{"compound": "orthorhombic NiGe", "space_group": "Pnma, No. 62", "method": "GGA-PBEsol", "volume [Å3/atom]": 13.1, "expt.": "volume = 13.40 Å³/atom (diffraction)"}
{"compound": "ZrSiGe₂", "space_group": "P3m1, No. 156", "method": "PET-OMAD-S (machine-learned potential)", "volume [Å3/atom]": 23.9}
{"compound": "Au", "method": "RPBE", "volume [Å3/atom]": 18.8, "expt.": "volume = 16.88 Å³/atom (293 K, diffraction)"}
{"compound": "Cu₉Ni", "space_group": "P6̄m2, No. 187", "method": "r²SCAN", "volume [Å3/atom]": 11.4}
{"compound": "Y₂SeTe₂", "space_group": "P6̄m2, No. 187", "method": "r²SCAN", "volume [Å3/atom]": 35.8}
{"compound": "TiZrSr₂O₆", "space_group": "Pmna, No. 53", "method": "vdW-DF2", "volume [Å3/atom]": 13.9}
{"compound": "CoPt2Ni", "space_group": "Cmmm", "system": "+2% biaxial strain in the (010) plane", "method": "PET-OMat-S (machine-learned potential)", "volume [Å3/atom]": 13.6}
{"compound": "CO₂", "space_group": "I4̄m2, No. 119", "method": "GGA-PBE", "volume [Å3/atom]": 8.2, "expt.": "CO2 (Pa-3): volume = 14.82 Å³/atom (150 K, diffraction)"}
{"compound": "LuAgK₂Cl₆", "space_group": "Fm3̄m, No. 225", "system": "at 2 GPa", "method": "GGA-PBE", "volume [Å3/atom]": 28.0}
{"compound": "Ru", "space_group": "Fm3̄m, No. 225", "method": "rev-vdW-DF2", "volume [Å3/atom]": 13.6, "expt.": "Ru (P63/mmc): volume = 13.55 Å³/atom (diffraction)"}
{"compound": "Cu₃Ni₂", "space_group": "C2/m, No. 12", "system": "+0.75% biaxial strain in the (100) plane", "method": "GGA-PBEsol", "volume [Å3/atom]": 11.0}
{"compound": "rutile VO₂", "space_group": "P4₂/mnm, No. 136", "system": "-1.6% biaxial strain in the (100) plane", "method": "GGA-PBEsol", "volume [Å3/atom]": 9.5, "expt.": "unstrained VO2 (P42/mnm): volume = 9.77 Å³/atom (diffraction)"}
{"compound": "TiO2", "space_group": "P42/nmc", "method": "LDA", "volume [Å3/atom]": 9.3, "expt.": "TiO2 (P42/mnm): volume = 10.41 Å³/atom (diffraction)"}
{"compound": "HfSiO₄", "space_group": "F4̄3m, No. 216", "method": "LAK", "volume [Å3/atom]": 22.9, "expt.": "HfSiO4 (I41/amd): volume = 10.73 Å³/atom (diffraction)"}
{"compound": "IrCo", "space_group": "R-3m", "method": "GGA-PBEsol", "volume [Å3/atom]": 12.4}
{"compound": "NiPd₂RuSi₄", "space_group": "Pm, No. 6", "method": "MACE-MPA-0 (machine-learned potential)", "volume [Å3/atom]": 13.8}
{"compound": "wurtzite MgO", "system": "+1% biaxial strain in the (11-20) plane", "method": "rigid-ion Morse (force field)", "volume [Å3/atom]": 12.2, "expt.": "unstrained MgO (Fm-3m): volume = 9.33 Å³/atom (298 K, diffraction)"}
{"compound": "CdZnSb₂O₇", "space_group": "Imma, No. 74", "method": "MACE-MPA-0 (machine-learned potential)", "volume [Å3/atom]": 12.5}
{"compound": "4H-ZnS", "system": "+3.6% biaxial strain in the (0001) plane", "method": "LDA", "volume [Å3/atom]": 19.9, "expt.": "unstrained ZnS (4-layer polytype, P63mc): volume = 19.81 Å³/atom (diffraction)"}
{"compound": "ZrNbF6", "space_group": "Fm-3m", "system": "-1.5% biaxial strain in the (001) plane", "method": "GGA-PBEsol", "volume [Å3/atom]": 17.0}
{"compound": "AlBN₂", "space_group": "Cm, No. 8", "method": "PET-MAD-S 1.6 (machine-learned potential)", "volume [Å3/atom]": 8.9}
{"compound": "Sr2NbTiO6", "space_group": "I4/m", "method": "GGA-PBEsol", "volume [Å3/atom]": 12.3}
{"compound": "Al₂BiLaO₆", "space_group": "P4/nbm, No. 125", "method": "r²SCAN+D3(BJ)", "volume [Å3/atom]": 10.7}
{"compound": "cinnabar-type HgTe", "method": "WC", "volume [Å3/atom]": 29.9, "expt.": "HgTe (F-43m): volume = 33.70 Å³/atom (diffraction)"}
{"compound": "TaNbCSi", "space_group": "R3m, No. 160", "method": "GGA-PBEsol", "volume [Å3/atom]": 13.9}
{"compound": "W₂GeSiO₈", "space_group": "C2/m, No. 12", "method": "PET-MAD-S 1.6 (machine-learned potential)", "volume [Å3/atom]": 9.7}
{"compound": "InTe", "space_group": "P63/mmc", "method": "PBE+D3(BJ)", "volume [Å3/atom]": 35.4, "expt.": "InTe (Fm-3m): volume = 29.22 Å³/atom (diffraction)"}
{"compound": "HfZrS3O", "space_group": "Immm", "system": "Imm2 order with 57% unlike pairs", "method": "GGA-PBE", "volume [Å3/atom]": 20.5}
{"compound": "ReMoW₂Te₈", "space_group": "Pmm2, No. 25", "method": "r²SCAN+rVV10", "volume [Å3/atom]": 25.8}
{"compound": "Ta₂AlLaS₈", "space_group": "Cm, No. 8", "method": "GGA-PBE", "volume [Å3/atom]": 24.1}
{"compound": "Ti", "space_group": "Fm-3m", "method": "r²SCAN", "volume [Å3/atom]": 17.3, "expt.": "Ti (P63/mmc): volume = 17.64 Å³/atom (diffraction)"}
{"compound": "Ta₅Zr₂C₇", "space_group": "C2/m, No. 12", "method": "GGA-PBEsol", "volume [Å3/atom]": 11.4}